DFT results

Task: estimate the DFT (r2SCAN) result for CdZnGeSe<sub>4</sub> in #82 (uniaxially strained by +2.4% along [100]).
Answer: lattice constant c 11.70 Å, density 5.205 g/cm³, mean distance to the nearest neighbour 2.438 Å, shortest distance from Se to its first shell of neighbours 2.383 Å, longest distance from Se to its first shell of neighbours 2.645 Å and mean transverse strain -0.954 %

Q: What does DFT (r2SCAN) give for Ba3Hf2O7 in I4/mmm (-0.75% biaxial strain in the (100) plane)?
A: The lattice constant c is 21.65 Å, the density is 7.785 g/cm³, the mean distance to the nearest neighbour is 2.241 Å, the shortest distance from Ba to its first shell of neighbours is 2.619 Å, the longest distance from Ba to its first shell of neighbours is 2.950 Å and the strain normal to the (100) plane is 0.394 %.

Task: estimate the hybrid DFT (HSE06) result for Ga<sub>2</sub>AlBP<sub>4</sub> in #156 (+3% (10-10) biaxial strain).
Answer: lattice constant c 12.72 Å, density 3.288 g/cm³, mean distance to the nearest neighbour 2.230 Å, shortest distance from B to its first shell of neighbours 2.023 Å, longest distance from B to its first shell of neighbours 2.278 Å and strain normal to the (10-10) plane -1.521 %

Measurements on unstrained AgAlS2 (chalcopyrite, I-42d) find a density of 3.94 g/cm³. Measurements on unstrained AgAlS2 (P3m1) find a = 3.5, c = 6.84 Å (diffraction).
Q: What does hybrid DFT (HSE06) give for silver aluminium sulfide (AgAlS<sub>2</sub>) in #156 (+0.5% (10-10) biaxial strain)?
A: The lattice constant c is 6.892 Å, the density is 4.463 g/cm³, the mean distance to the nearest neighbour is 2.412 Å, the shortest distance from S to its first shell of neighbours is 2.376 Å, the longest distance from S to its first shell of neighbours is 2.751 Å and the strain normal to the (10-10) plane is -0.361 %.

Q: What does DFT (r2SCAN) give for TiNbAu in #129 (uniaxially strained by +2.4% along [100])?
A: The lattice constant c is 9.186 Å, the density is 10.77 g/cm³, the mean distance to the nearest neighbour is 2.770 Å, the shortest distance from Nb to its first shell of neighbours is 2.803 Å, the longest distance from Nb to its first shell of neighbours is 3.419 Å and the mean transverse strain is -0.809 %.

As measured, unstrained W2B (tetragonal, I4/mcm) has c = 4.74 Å and a density of 17.09 g/cm³ (theoretical (X-ray) density).
Q: What does DFT (r2SCAN) give for ditungsten boride (W<sub>2</sub>B) in #140 (uniaxially strained by +1.5% along [100])?
A: The lattice constant c is 4.731 Å, the density is 16.97 g/cm³, the mean distance to the nearest neighbour is 2.378 Å, the shortest distance from W to its first shell of neighbours is 2.384 Å, the longest distance from W to its first shell of neighbours is 3.048 Å and the mean transverse strain is -0.415 %.

Q: What does DFT (r2SCAN) give for MgCdSe<sub>2</sub> in #115 (+0.75% (100) biaxial strain)?
A: The lattice constant c is 12.13 Å, the density is 4.406 g/cm³, the mean distance to the nearest neighbour is 2.611 Å, the shortest distance from Mg to its first shell of neighbours is 2.581 Å, the longest distance from Mg to its first shell of neighbours is 2.595 Å and the strain normal to the (100) plane is -0.699 %.

In experiments on unstrained In2S3 (R-3c), a = 6.561, c = 17.57 Å (diffraction). In experiments on unstrained In2S3 (β, I41/amd), the density is 4.61 g/cm³.
Task: estimate the hybrid DFT (HSE06) result for indium(III) sulfide (In<sub>2</sub>S<sub>3</sub>) in #167 (+1% (10-10) biaxial strain).
Answer: lattice constant c 17.84 Å, density 4.840 g/cm³, mean distance to the nearest neighbour 2.562 Å, shortest distance from In to its first shell of neighbours 2.558 Å, longest distance from In to its first shell of neighbours 2.733 Å and strain normal to the (10-10) plane -0.953 %

Q: What does DFT (PBEsol) give for MgCeSn in #139 (+2% (100) biaxial strain)?
A: The lattice constant c is 16.42 Å, the density is 5.821 g/cm³, the mean distance to the nearest neighbour is 3.126 Å, the shortest distance from Sn to its first shell of neighbours is 3.079 Å, the longest distance from Sn to its first shell of neighbours is 3.267 Å and the strain normal to the (100) plane is -1.512 %.

Q: What does DFT (r2SCAN) give for MgTlAs in #129 (remark: doubtful)?
A: The lattice constant c is 7.297 Å.

Task: estimate the r2SCAN+rVV10 result for Sn<sub>2</sub>Ge<sub>2</sub>SSe<sub>3</sub> in #6 (+1% (001) biaxial strain) (remark: doubtful: two programs disagree under rVV10).
Answer: lattice constant c 11.10 Å and strain normal to the (001) plane -0.582 %

Q: What does DFT (r2SCAN) give for Ta<sub>2</sub>W<sub>2</sub>Mo in #107 (uniaxially strained by +2% along [100])?
A: The lattice constant c is 16.01 Å, the density is 16.43 g/cm³, the mean distance to the nearest neighbour is 2.764 Å, the shortest distance from W to its first shell of neighbours is 2.733 Å, the longest distance from W to its first shell of neighbours is 3.270 Å and the mean transverse strain is -0.559 %.

Q: What does DFT (r2SCAN) give for Ta5Fe in P4/mmm (+1.2% biaxial strain in the (100) plane)?
A: The lattice constant c is 9.975 Å, the density is 15.59 g/cm³, the mean distance to the nearest neighbour is 2.782 Å, the shortest distance from Ta to its first shell of neighbours is 2.719 Å, the longest distance from Ta to its first shell of neighbours is 3.483 Å and the strain normal to the (100) plane is -1.269 %.

Experiment gives unstrained SrTiO3 (isometric, Pm-3m) a density of 5.13 g/cm³ (single crystal).
Q: What does DFT (r2SCAN) give for SrTiO3 in R-3 (-1.5% biaxial strain in the (10-10) plane)?
A: The lattice constant c is 15.60 Å, the density is 4.693 g/cm³, the mean distance to the nearest neighbour is 1.992 Å, the shortest distance from Ti to its first shell of neighbours is 1.885 Å, the longest distance from Ti to its first shell of neighbours is 2.095 Å and the strain normal to the (10-10) plane is 1.202 %.

Q: What does DFT (r2SCAN) give for Lu<sub>2</sub>Al<sub>2</sub>GaN<sub>5</sub> in #166 (uniaxially strained by -1.2% along [1-100])?
A: The lattice constant c is 37.63 Å, the density is 8.616 g/cm³, the mean distance to the nearest neighbour is 2.128 Å, the shortest distance from N to its first shell of neighbours is 2.082 Å, the longest distance from N to its first shell of neighbours is 2.294 Å and the mean transverse strain is 0.364 %.

Experiment gives unstrained PbO2 (plattnerite, P42/mnm) a density of 9.375 g/cm³ (given as specific gravity).
Q: What does DFT (r2SCAN) give for lead(IV) oxide (PbO<sub>2</sub>) in #141 (-3% (100) biaxial strain)?
A: The lattice constant c is 10.43 Å, the density is 8.596 g/cm³, the mean distance to the nearest neighbour is 2.117 Å, the shortest distance from Pb to its first shell of neighbours is 2.114 Å, the longest distance from Pb to its first shell of neighbours is 2.199 Å and the strain normal to the (100) plane is 2.258 %.

Task: estimate the hybrid DFT (HSE06) result for Sc<sub>2</sub>SbAsO<sub>6</sub> in #160 (-1.6% (10-10) biaxial strain).
Answer: lattice constant c 14.93 Å, density 4.404 g/cm³, mean distance to the nearest neighbour 1.921 Å, shortest distance from Sb to its first shell of neighbours 1.987 Å, longest distance from Sb to its first shell of neighbours 1.987 Å and strain normal to the (10-10) plane 1.324 %

Q: What does DFT (r2SCAN) give for Co<sub>2</sub>NbSi<sub>2</sub> in #139 (+1.6% (100) biaxial strain)?
A: The lattice constant c is 9.858 Å, the density is 6.921 g/cm³, the mean distance to the nearest neighbour is 2.327 Å, the shortest distance from Si to its first shell of neighbours is 2.207 Å, the longest distance from Si to its first shell of neighbours is 2.350 Å and the strain normal to the (100) plane is -1.276 %.

Q: What does DFT (r2SCAN) give for Mg<sub>3</sub>Zn<sub>2</sub>Se<sub>2</sub>Te<sub>3</sub> in #44 (remark: doubtful: two programs disagree under PBEsol)?
A: The lattice constant c is 30.78 Å.

Q: What does DFT (PBEsol) give for PtAgCuAl in #131 (remark: doubtful)?
A: The lattice constant c is 7.154 Å.

Q: What does HSE06+D3 give for TiP<sub>2</sub>O<sub>6</sub>F<sub>2</sub> in #164 (+0.75% (0001) biaxial strain) (remark: doubtful: two programs disagree under rVV10)?
A: The lattice constant c is 5.966 Å.

Task: estimate the DFT (r2SCAN) result for BaSrCu<sub>4</sub>O<sub>4</sub> in #119 (remark: doubtful: two programs disagree under PBEsol).
Answer: lattice constant c 9.932 Å

Task: estimate the DFT (r2SCAN) result for CaCuF6 in R-3 (+1.6% biaxial strain in the (0001) plane).
Answer: lattice constant c 14.04 Å, density 3.432 g/cm³, mean distance to the nearest neighbour 1.876 Å, shortest distance from Cu to its first shell of neighbours 1.818 Å, longest distance from Cu to its first shell of neighbours 1.818 Å and strain normal to the (0001) plane -1.092 %

When unstrained RuO2 (tetragonal, P42/mnm) is measured, a = 4.51, c = 3.11 Å and the density is 7.05 g/cm³ (298 K).
Q: What does DFT (r2SCAN) give for RuO2 in P42/mnm (+1.5% uniaxial strain along [100])?
A: The lattice constant c is 3.103 Å, the density is 7.075 g/cm³, the mean distance to the nearest neighbour is 1.937 Å, the shortest distance from Ru to its first shell of neighbours is 1.937 Å, the longest distance from Ru to its first shell of neighbours is 1.984 Å and the mean transverse strain is -0.656 %.

Experimentally, unstrained Ge3N4 (rhombohedral, R-3) has a density of 5.25 g/cm³ (pycnometry). Experimentally, unstrained Ge3N4 (β, P63/m) has a = 8.038, c = 3.074 Å.
Task: estimate the DFT (r2SCAN) result for phenacite-type germanium(IV) nitride (-2% (10-10) biaxial strain).
Answer: lattice constant c 3.019 Å, density 5.400 g/cm³, mean distance to the nearest neighbour 1.818 Å, shortest distance from N to its first shell of neighbours 1.814 Å, longest distance from N to its first shell of neighbours 1.843 Å and strain normal to the (10-10) plane 1.638 %

Task: estimate the DFT (r2SCAN) result for LuZnPO in #166 (uniaxially strained by -1.6% along [1-100]).
Answer: lattice constant c 29.95 Å, density 7.639 g/cm³, mean distance to the nearest neighbour 2.266 Å, shortest distance from P to its first shell of neighbours 2.330 Å, longest distance from P to its first shell of neighbours 2.549 Å and mean transverse strain 0.434 %

Task: estimate the DFT (r2SCAN) result for Zr<sub>2</sub>TiCu in #123 (+2% (100) biaxial strain).
Answer: lattice constant c 7.961 Å, density 6.366 g/cm³, mean distance to the nearest neighbour 2.921 Å, shortest distance from Cu to its first shell of neighbours 2.879 Å, longest distance from Cu to its first shell of neighbours 3.160 Å and strain normal to the (100) plane -1.625 %

Q: What does DFT (r2SCAN) give for BaMnGa<sub>2</sub>Ge in #123 (+1.2% (100) biaxial strain)?
A: The lattice constant c is 4.693 Å, the density is 6.314 g/cm³, the mean distance to the nearest neighbour is 2.557 Å, the shortest distance from Ba to its first shell of neighbours is 3.330 Å, the longest distance from Ba to its first shell of neighbours is 3.366 Å and the strain normal to the (100) plane is -0.230 %.

Q: What does DFT (r2SCAN) give for Cu2InGaTe4 in I-4 (+1.5% biaxial strain in the (110) plane)?
A: The lattice constant c is 12.45 Å, the density is 5.806 g/cm³, the mean distance to the nearest neighbour is 2.631 Å, the shortest distance from Cu to its first shell of neighbours is 2.588 Å, the longest distance from Cu to its first shell of neighbours is 2.618 Å and the strain normal to the (110) plane is -1.006 %.

Measurements on BaO2 (I4/mmm) find a = 3.802, c = 6.779 Å (diffraction).
Q: What does hybrid DFT (HSE06) give for tetragonal barium peroxide (remark: doubtful: two programs disagree under PBEsol)?
A: The lattice constant c is 6.857 Å.

Experimentally, unstrained Bi2Se3 (paraguanajuatite, R-3m) has a density of 7.68 g/cm³ (single crystal). Experimentally, unstrained Bi2Se3 (rhombohedral layered, R-3m) has a = 4.134, c = 28.68 Å (single crystal, hexagonal setting, X-ray diffraction).
Task: estimate the r2SCAN+D3(BJ) result for rhombohedral bismuth(III) selenide in #166 (uniaxially strained by +2.4% along [11-20]).
Answer: lattice constant c 28.99 Å, density 7.444 g/cm³, mean distance to the nearest neighbour 2.892 Å, shortest distance from Bi to its first shell of neighbours 2.845 Å, longest distance from Bi to its first shell of neighbours 3.085 Å and mean transverse strain -0.810 %

Q: What does DFT (r2SCAN) give for MgCdZn<sub>2</sub>S<sub>4</sub> in #160 (uniaxially strained by -2.4% along [11-20])?
A: The lattice constant c is 39.06 Å, the density is 3.813 g/cm³, the mean distance to the nearest neighbour is 2.368 Å, the shortest distance from Cd to its first shell of neighbours is 2.485 Å, the longest distance from Cd to its first shell of neighbours is 2.532 Å and the mean transverse strain is 0.743 %.